First-principles data

| formula | symmetry | case | functional | average volume per atom [Å3/atom] | measured |
|---|---|---|---|---|---|
| Hf-Ni-Al compound Hf2NiAl3 | R-3m | - | rMS-RPBEl | 16.2 | - |
| Pd-Rh-Al compound Pd2RhAl3 | P-3m1 | - | DFT (LDA) | 13.5 | - |
| antiperovskite Ni3ZnC | - | (001) in-plane biaxial strain of -0.8% | CHGNet 0.3.0 (machine-learned potential) | 10.5 | - |
| cesium lutetium telluride (CsLuTe2) | R-3m | - | PET-OMAD-S+D3(BJ) (machine-learned potential) | 34.8 | - |
| hafnium titanium niobium nitride (HfTiNbN3) | I4mm | - | DFT-PBEsol | 10.5 | - |
| Y-Au-Li compound Y4Au3Li | P4/mmm | (001) in-plane biaxial strain of -2.4% | DFT (LDA) | 21.8 | - |
| gallium oxide (Ga2O3) | Ia-3 | - | SevenNet-l3i5 (machine-learned potential) | 10.4 | Ga2O3 (C2/m): volume 10.44 Å³/atom (273 K, diffraction) |
| H2 Hf1 Se1 | R-3m | - | rVV10 | 13.1 | - |
| titanium sulfide (TiS3) | Cmcm | (010) in-plane biaxial strain of +0.75% | r²SCAN+rVV10 | 19.1 | unstrained TiS3 (P21/m): volume 18.12 Å³/atom (293 K, diffraction) |
| PdGa | Pm-3m | - | DFT-r2SCAN | 14.6 | PdGa (P213): volume 14.68 Å³/atom (295 K, diffraction) |
| cesium thallium zirconium fluoride (CsTlZrF6) | P312 | - | PET-MAD-S 1.6 (machine-learned potential) | 23.5 | - |
| ordered Ba2Zn0.5Cd0.5 | Cmmm | (001) in-plane biaxial strain of -3% | DFT-HSE06 | 44.5 | - |
| HfW2Si6 | C222 | - | MS1 | 14.1 | - |
| β-cristobalite SiO2 | I-42d | +1.6% biaxial strain in the (001) plane | MS2 | 15.7 | unstrained SiO2 (P3221): volume 12.56 Å³/atom (diffraction) |
| kesterite-type MgCu2SnSe4 | - | - | PET-OMAD-S (machine-learned potential) | 23.6 | - |
| gallium selenide (GaSe2) | P1 | - | DFT-r2SCAN | 26.1 | - |
| lanthanum niobium selenide (LaNbSe4) | P2/c | - | DFT-r2SCAN | 27.0 | - |
| As2 Ge1 Rb2 | Ibam | - | DFT-HSE06 | 34.1 | - |
| lithium chromium oxide (LiCrO2) | P2/c | - | DFT-PBEsol | 8.5 | LiCrO2 (R-3m): volume 8.76 Å³/atom (diffraction) |
| Sr-Mg-Au-Zn compound SrMgAu2Zn2 | P-3m1 | - | DFT-PBEsol | 20.6 | - |
| gold silver chloride (AuAgCl6) | R-3 | (0001) in-plane biaxial strain of -1% | DFT-r2SCAN | 24.0 | - |
| L10 NiPd | - | - | DFT-PBEsol | 12.6 | - |
| Mg-Ag-Zn-Hg compound Mg2AgZn2Hg | C2/m | (001) in-plane biaxial strain of +2.25% | WC | 18.2 | - |
| indium tin bromide (InSnBr3) | C2/m | - | r²SCAN+SOC | 36.2 | - |